Formula, Space group, System, Theory, Remark, Result, observed
SSeW, P3m1, -, GFN1-xTB (tight binding), doubtful: it relaxed to a cell whose proportions differ from the given one's by over 8%, average electron effective mass 0.58 m0, -
S4Se2Sn2Zr, Cm, +1.6% uniaxial deformation along [010], LDA, -, theoretical lowest direct band-gap energy E_dir 0.682 eV, -
Al2PAs, P-4m2, -, GFN1-xTB (tight binding), without LO-TO splitting, highest phonon wavenumber at q = 0 (without LO–TO splitting) 407 1/cm, -
Cs2F6LiN, Fm-3m, at 6 GPa, r2SCAN, -, theoretical energy band gap 3.1 eV, -
SrCa3Cu4, P3m1, +1% uniaxial strain along [1-100], BEEF-vdW, -, theoretical energy band gap 0.0 eV, -
Nb7Cu, I4/mmm, -, PET-OMat-S (machine-learned potential), -, formation energy per atom 0.1 eV/atom, -
BaO6Pb5, C2/m, -, optB88-vdW, -, theoretical energy band gap 0.8 eV, -
Co9Hf2Ta, R-3m, "(0001) biaxial strain, ε = +0.75%", PBEsol, -, volume 12 Å^3/atom, -
zinc blende cadmium selenide, -, "(110) biaxial strain, ε = +2.4%", AM05, -, volume 29 Å^3/atom, unstrained CdSe (P63mc): volume = 28.05 Å³/atom (diffraction)
n-decane (C10H22), -, at 0.5 GPa, rVV10, doubtful, harmonic mean of the directional hole effective masses 2.281 m0, -
AlHf3Mn4, R-3m, -, PBEsol, -, magnetic moment 0.6 Bohr magnetons per atom, -
Al5GaInSb7, R3m, -, LDA, doubtful: it includes the strain energy of another functional's geometry, formation energy per atom -0.2 eV/atom, -
ordered Hf0.5Zr0.5Si, P4/mmm, +3% uniaxial deformation along [100], LDA, -, theoretical energy band gap 0.0 eV, -
C4H10N2O4, P212121, -, SCAN+rVV10, -, theoretical energy band gap 5.3 eV, "optical gap = 5.1 eV (single crystal, UV-vis absorbance and diffuse reflectance edge)"
CdMgSi4Y6, P4/mmm, -, HSE06, -, formation energy per atom -0.4 eV/atom, -
Sr2MoAgO6, C2/m, -, LDA, doubtful: it includes the strain energy of another functional's geometry, formation energy per atom -2.4 eV/atom, -
MnCo4Al5, P4/mmm, on the lattice of MnCo4Ga5, optPBE-vdW, -, magnetic moment 0.2 Bohr magnetons per atom, -
NiFe2Se4, C2/m, -, r2SCAN, doubtful, magnetic moment 0.7 Bohr magnetons per atom, -
CoPt3, Pm-3m, +1.5% uniaxial strain along [110], MACE-MPA-0 (machine-learned potential), -, energy relative to the unstrained structure 2.486 meV per atom; uniaxial stress (tension positive) 3.459 GPa, -
LiHgPS4, I-4, -, AM05, -, volume 24 Å^3/atom, -
LaNaO6Zr2, R3, -, r2SCAN, -, formation energy per atom -3.5 eV/atom, -
MgO4Ti2, Cmcm, "(001) biaxial strain, ε = -1.5%", r2SCAN, -, volume 10 Å^3/atom, -
Hf3NiRh4, P4/mmm, -, MS1, "doubtful: the average over energy may be far from the value at the Fermi level itself, and can even change the other way", DOS within ~0.2 eV of E_F 0.409 states/eV per atom, -
Fe5Si, C2/m, FM, r2SCAN+rVV10, -, DOS within ~0.2 eV of E_F 0.530 states/eV per atom; spin polarization P close to the Fermi level -30.76 %; maximum atom-resolved spin moment 2.699 Bohr magnetons, -
Ag2As4Ca3Sn2, P-3m1, -, LDA, -, theoretical energy band gap 0.0 eV, -
As3LaMg2Zn, P63/mmc, -, PET-OMAD-S+D3(BJ) (machine-learned potential), -, formation energy per atom -0.7 eV/atom, -
Ag2AuBi4, C2/m, -, PBEsol, -, min. optical phonon freq. at Γ (imag. as negative) 34.54 1/cm, -
BiNbTi, P4/nmm, -, PET-OMat-S (machine-learned potential), -, compression modulus 115 GPa, -
ferric arsenate, C2, -, PBEsol, doubtful, average electron effective mass 4.51 m0, -
BiGeI6Rb, P312, -, r2SCAN, -, volume 48 Å^3/atom, -
C8NbSi3W4, P3m1, -, PET-MAD-S 1.6 (machine-learned potential), -, volume 12 Å^3/atom, -
Ag2Ga2La3NiSn, Amm2, -, PBEsol, -, DOS within ~0.4 eV of E_F 0.668 states/eV per atom, -